DFT results

Cu6TaVTe8 in P-4m2, +3% biaxial strain in the (110) plane, other dimensions held by HSE06 => electron effective mass 1.61 electron masses
TiVS3Se in Pm by HSE06 => density of states within about 0.2 eV of the Fermi level 0.188 states/eV per atom, spin polarisation near the Fermi level 54.82 %, largest spin moment on one atom 1.412 μB
CrNi6Bi in P4/mmm by PBEsol+SOC => density of states within about 0.2 eV of the Fermi level 1.105 states/eV per atom, largest spin moment on one atom 2.078 μB, largest orbital moment on one atom, in size 0.037 μB
CuAlOSe in P4/nmm, at 2 GPa by rev-vdW-DF2 => density of states within about 0.2 eV of the Fermi level 0.247 states/eV per atom
C12H10I2ZnN2O4 in P-1 by r²SCAN+D3(BJ) => hole mass (harmonic mean over directions) 0.737 m_e
orthorhombic SiSe2, +1.5% biaxial strain in the (001) plane by rev-vdW-DF2 => volume 28.5 Å³ per atom; vs experiment: unstrained SiSe2 (Ibam): volume = 28.25 Å³/atom (diffraction)
Ti2Co7 in C2/m by MACE-MPA-0 (machine-learned potential) (remark: without LO-TO splitting) => highest zone-center phonon 377 cm⁻¹
Hg3Zn3Se5Te in P3m1 by r²SCAN => volume 27.1 Å³ per atom
Sn3Hf3C4Ge2 in Pmm2 by SevenNet-0 (machine-learned potential) (remark: doubtful: it relaxed to a cell whose proportions differ from the given one's by over 8%) => volume 19.6 Å³ per atom
Hf2SnSSe5 in P3m1, +2% biaxial strain in the (0001) plane, other dimensions held by HSE06+D3 => theoretical smallest direct gap 1.903 eV, hole mass (harmonic mean over directions) 0.304 m_e, energy relative to the unstrained cell 9.187 meV/atom, mean in-plane stress, positive in tension 2.695 GPa
YPd2Al in P63/mmc, -1% biaxial strain in the (0001) plane by vdW-DF2 => density of states within about 0.2 eV of the Fermi level 0.547 states/eV per atom
CoAu6Al in P4/mmm by GGA-PBEsol (remark: not the ground state) => largest spin moment on one atom 1.660 μB
TaPt2Pd in Pmmn, -0.8% biaxial strain in the (001) plane by GGA-PBEsol => density of states within about 0.2 eV of the Fermi level 0.418 states/eV per atom, energy relative to the unstrained cell 3.002 meV/atom, mean in-plane stress, positive in tension -3.949 GPa
Sc2CoRh3Sn2 in Fmmm, -1.5% uniaxial strain along [100] by PET-OMat-S (machine-learned potential) => volume 16.4 Å³ per atom
Al3In3Se2S4 in P1 by GW (G₀W₀@r²SCAN) => theoretical smallest direct gap 1.043 eV
LaPS in Pnma by HSE06 => theoretical band gap 0.76 eV
Nb2SSeTe2 in P3m1, +1% biaxial strain in the (0001) plane, other dimensions held by HSE06 => density of states within about 0.4 eV of the Fermi level 0.653 states/eV per atom
Sr2CaRuO6 in I4/m, -2.4% biaxial strain in the (001) plane by LDA => volume 12.5 Å³ per atom
ZrTaW2C4 in C2/m by HSE06 => density of states within about 0.2 eV of the Fermi level 0.164 states/eV per atom
CaAl2S4 in I4/m by r²SCAN => theoretical band gap 4.11 eV; vs experiment: CaAl2S4 (Fddd): band gap = 4.83 eV (single crystal, 13 K, optical absorption)
phi-AgIn2 in I4/mcm, -1.5% uniaxial strain along [001] by r²SCAN+SOC (remark: doubtful: the k-mesh, or the interpolation on it, may be too coarse) => energy relative to the unstrained cell 1.115 meV/atom, uniaxial stress, positive in tension -0.612 GPa
ScSiSe3 in Cmc21 by LDA => theoretical band gap 0.00 eV
Al2SeSCl2 in Pm, -1.2% uniaxial strain along [010] by G0W0+BSE => median energy of the optical transitions 8.656 eV
Cu6BiSbSe8 in Amm2, +3.6% biaxial strain in the (001) plane by PET-MAD-S 1.6 (machine-learned potential) => volume 23.5 Å³ per atom
La2STeH2 in P-3m1, +3% uniaxial strain along [1-100] by r²SCAN => electron effective mass 0.40 electron masses
perovskite FeTiO3 by PBEsol+DMFT (remark: not the ground state) => theoretical band gap 1.73 eV
Pd5ZnBi in P4/mmm, +3% biaxial strain in the (001) plane, other dimensions held by r²SCAN => reflectance at 589 nm 63.95 %, refractive index at 589 nm 2.475, extinction coefficient at 589 nm 3.923, refractive index at 193 nm 1.122, extinction coefficient at 193 nm 1.554
Nb2MnIn in P4/mmm, -1% biaxial strain in the (001) plane by r²SCAN => volume 16.8 Å³ per atom
PtAgBr6 in C2/m by optB88-vdW => volume 27.6 Å³ per atom
NbPt4Se8Te2 in P3m1, +0.8% biaxial strain in the (0001) plane by HSE06+D3(BJ) => theoretical band gap 0.00 eV
PtNiCu2Al6 in P3m1, +1% biaxial strain in the (0001) plane, other dimensions held by PET-OMat-S (machine-learned potential) => energy relative to the unstrained cell 2.516 meV/atom, mean in-plane stress, positive in tension 2.619 GPa
MnTiMoCo in P4mm by GGA-PBEsol => formation energy -0.12 eV per atom